Calculated properties

ordered Ga0.6Al0.4P [R3m, #160], (11-20) facet, t_film = 7.8 Å
functional: r2SCAN
electron affinity: 4.18 eV

BAl2As2Sb [Imm2, #44], (100) facet, t_film = 7.8 Å
functional: HSE06@PBE
electron affinity: 4.22 eV

BP [Fmm2, #42], 2D slab, 5L
functional: rev-vdW-DF2
electron affinity: 4.70 eV

ordered In0.6Al0.4P0.6As0.4 [R3m, #160], (11-20) facet, t_film = 4.1 Å
functional: PBE
electron affinity: 3.61 eV

MnSbS2Br [C2/m, #12], (010) facet, t_film = 3.8 Å
functional: PBE
electron affinity: 4.22 eV

tetragonal BaO2 [I4/mmm], (001) surface, 6.9 Å film
functional: PBEsol
electron affinity: 2.12 eV

BN [P-6m2, #187], 2D slab, 3L
functional: LDA
electron affinity: 1.82 eV
expt.: BN (cubic, F-43m): electron affinity = -0.3 eV

GeBi2Te4 [R-3m], sheet, 1 layer
functional: vdW-DF-cx
electron affinity: 4.39 eV

indium aluminum nitride (InAl2N3) [P3m1, #156], (11-20) facet, t_film = 4.9 Å
functional: LDA
electron affinity: 4.45 eV

lutetium fluoride (LuF3) [P-3m1, #164], (11-20) facet, t_film = 3.9 Å
functional: PBE
electron affinity: 2.33 eV

wurtzite CdTe [P63mc], (10-10) surface, 4.0 Å film
functional: PBE
electron affinity: 3.66 eV
expt.: CdTe (F-43m): electron affinity = 4.28 eV

gallium telluride (GaTe), S(Te) defect in a sheet, 1/18 substitution
functional: HSE06
remark: doubtful
electron affinity: 3.39 eV